Computed values

orthorhombic Al6W2Ti (C222)
functional: PET-MAD-S 1.6 (machine-learned potential)
atomic volume: 15.5 Å³ per atom

tetragonal Cr2ScGe2 (I4/mmm), ε_biax = -1.5% in the (001) plane
functional: PET-OMat-S (machine-learned potential)
atomic volume: 15.6 Å³ per atom

tetragonal CO2 (carbon dioxide) (P42/mnm), under 3 GPa pressure
functional: optB88-vdW
atomic volume: 11.7 Å³ per atom
experiment: CO2 (Pa-3) at ambient pressure: volume 14.82 Å³/atom (150 K, diffraction)

monoclinic Co2Au2TeO6 (C2/m), ε_biax = +1.5% in the (010) plane
functional: CHGNet 0.3.0 (machine-learned potential)
atomic volume: 14.6 Å³ per atom

Ba3BiAs4 (Immm), +1.5% uniaxial strain along [001]
functional: SevenNet-l3i5 (machine-learned potential)
atomic volume: 34.3 Å³ per atom

tetragonal Au5Co (P4/mmm)
functional: OFR2
atomic volume: 16.2 Å³ per atom

Fe2Sb3 (R-3c), -0.75% biaxial strain in the (0001) plane
functional: SevenNet-0 (machine-learned potential)
remark: doubtful: it relaxed to a cell whose proportions differ from the given one's by over 8%
atomic volume: 19.8 Å³ per atom

orthorhombic Ru2InYO7 (Imma)
functional: PET-OMat-S (machine-learned potential)
remark: not the ground state
atomic volume: 11.9 Å³ per atom

tetragonal Sn2Mn2Lu (I4/mmm), ε_biax = -4.5% in the (100) plane
functional: HSE06
remark: not the ground state
atomic volume: 22.0 Å³ per atom

rhombohedral CuCd6 (R-3)
functional: vdW-DF3-opt1
atomic volume: 19.6 Å³ per atom

SrMg2Au2Sn2 (R-3m)
functional: PBEsol
atomic volume: 23.2 Å³ per atom

Ta5WTi4 (P4/mmm), at 3 GPa
functional: HSE06
atomic volume: 17.1 Å³ per atom

FeNi5 (Cmmm)
functional: PBEsol
atomic volume: 10.5 Å³ per atom

hexagonal IrZr6Sb2 (P-62m), ε_biax = -2.4% in the (0001) plane
functional: MACE-MPA-0 (machine-learned potential)
atomic volume: 21.3 Å³ per atom

Ru4Si3Ge (R3), +2.4% uniaxial strain along [1-100]
functional: r²SCAN
atomic volume: 13.5 Å³ per atom

Ta (Im-3m)
functional: GAM
atomic volume: 18.4 Å³ per atom
experiment: volume 18.06 Å³/atom (diffraction)

orthorhombic ZnSiSbP (I212121)
functional: HSE06
atomic volume: 23.0 Å³ per atom

monoclinic CdSiO3 (cadmium metasilicate) (P21/c), +1% [010] uniaxial strain
functional: PET-OMat-S+D3(BJ) (machine-learned potential)
atomic volume: 13.0 Å³ per atom
experiment: unstrained CdSiO3 (P21/c): volume 12.62 Å³/atom (293 K, diffraction)

trigonal AlGaN2 (P-3m1)
functional: SCAN+rVV10
atomic volume: 10.4 Å³ per atom

tetragonal TlAg8 (I4/mmm)
functional: PBEsol
atomic volume: 17.4 Å³ per atom

GaAl3SbPAs2 (Amm2)
functional: PBEsol
atomic volume: 23.6 Å³ per atom

monoclinic LaIBr (P21/m)
functional: vdW-DF-C09
atomic volume: 35.2 Å³ per atom

orthorhombic BiLi9Sb2 (Immm), ε_biax = -1.5% in the (001) plane
functional: SevenNet-l3i5 (machine-learned potential)
atomic volume: 17.7 Å³ per atom

MgLaLuO4 (Aem2)
functional: SevenNet-l3i5+D3(BJ) (machine-learned potential)
atomic volume: 12.8 Å³ per atom

Nb2VAu2 (I4/mmm)
functional: r2SCAN+SOC
atomic volume: 16.7 Å³ per atom

trigonal IrLiRbCl6 (P-31c)
functional: PET-OMat-S (machine-learned potential)
atomic volume: 29.4 Å³ per atom

rhombohedral TiRuBi2O6 (R-3m), under 3 GPa pressure
functional: r²SCAN
atomic volume: 12.5 Å³ per atom

orthorhombic Li2Na2TlRb3Te4 (Fmm2)
functional: PET-OMat-S (machine-learned potential)
atomic volume: 34.9 Å³ per atom

orthorhombic ZnAu2SiSe4 (Pmn21), -3% [001] uniaxial strain
functional: r²SCAN
atomic volume: 24.2 Å³ per atom

monoclinic NiAgPt2Si4 (Pm), ε_biax = +1.5% in the (001) plane
functional: PBEsol
atomic volume: 14.7 Å³ per atom

cubic USb2 (uranium diantimonide) (Pa-3)
functional: r²SCAN
atomic volume: 35.0 Å³ per atom
experiment: USb2 (P4/nmm): volume 26.59 Å³/atom (diffraction)

orthorhombic Hg2BeSeTe2 (Imm2)
functional: PBEsol
atomic volume: 27.8 Å³ per atom